L21 Ru2FeSn: theory against experiment

Net moment. Calculations give 1.032 μB/atom with DFT-PBE, 0.979 μB/atom with LDA (VWN), 1.027 μB/atom with rev-vdW-DF2, 1.036 μB/atom with revPBE, 1.085 μB/atom with r2SCAN+rVV10, 1.025 μB/atom with DFT-PBEsol, 1.021 μB/atom with WC, 0.96 μB/atom with DFT (LDA), 1.049 μB/atom with BLYP, 1.087 μB/atom with DFT-r2SCAN, 1.115 μB/atom with LAK and 1.013 μB/atom with AM05. Measurements give 0.825 μB (saturation moment per atom, Heusler, 77 K, in a field of 7 kOe).

Lattice constant a. Calculations give 6.148 Å with DFT-PBEsol. Measurements give 6.2 Å (Heusler, 298 K) and 6.186 Å (15 K, neutron powder diffraction).

Volume. Calculations give 14.76 Å³/atom with SevenNet-l3i5 (machine-learned potential), 14.64 Å³/atom with r2SCAN+rVV10, 15.1 Å³/atom with PET-OMat-S (machine-learned potential), 15.9 Å³/atom with BLYP, 15.09 Å³/atom with DFT-PBE, 14.42 Å³/atom with AM05, 15.2 Å³/atom with MACE-MPA-0 (machine-learned potential), 14.1 Å³/atom with DFT (LDA), 14.79 Å³/atom with rev-vdW-DF2, 14.53 Å³/atom with DFT-PBEsol and 14.78 Å³/atom with DFT-r2SCAN. Experiment gives 14.91 Å³/atom (diffraction).